Computed values

Q: What does DFT-HSE06 give for a thin film exposing the (10-10) face of ScZr2N3 (around 11 Å thick, {211} surface in the parent cubic setting, substitutional P on the outermost N sites)?
A: The theoretical Eg is 0.00 eV.

Task: estimate the DFT-HSE06 result for the (001) surface of RhTaO4 [P2/c] (5.1 Å film).
Answer: theoretical Eg 1.91 eV

Task: estimate the DFT-HSE06 result for the (10-10) facet of Ca3IrAl3Si2 [P-62m] (d_slab = 5.9 Å).
Answer: theoretical Eg 0.00 eV

Q: What does DFT-HSE06 give for ordered Zr0.5Ti0.5O2 [I-4m2]?
A: The theoretical Eg is 3.80 eV.
When Zr0.5Ti0.5O2 (alloy, Pbcn) is measured, the band gap is 3.65 eV (diffuse reflectance at room temperature).

Task: estimate the DFT-r2SCAN result for the (100) facet of ScSbTe [I4/mmm] (d_slab = 8.3 Å).
Answer: theoretical Eg 0.00 eV

Task: estimate the DFT-HSE06 result for the (110) surface of Fe4Pt [I4/m] (9.2 Å film).
Answer: theoretical Eg 0.00 eV

Task: estimate the DFT-HSE06 result for the (001) surface of Mn4GeS8 [F-43m] (9.3 Å film).
Answer: theoretical Eg 0.00 eV

Task: estimate the DFT-PBEsol result for the (110) surface of Ti3Ir2Pt [P4/mmm] (8.1 Å film).
Answer: theoretical Eg 0.00 eV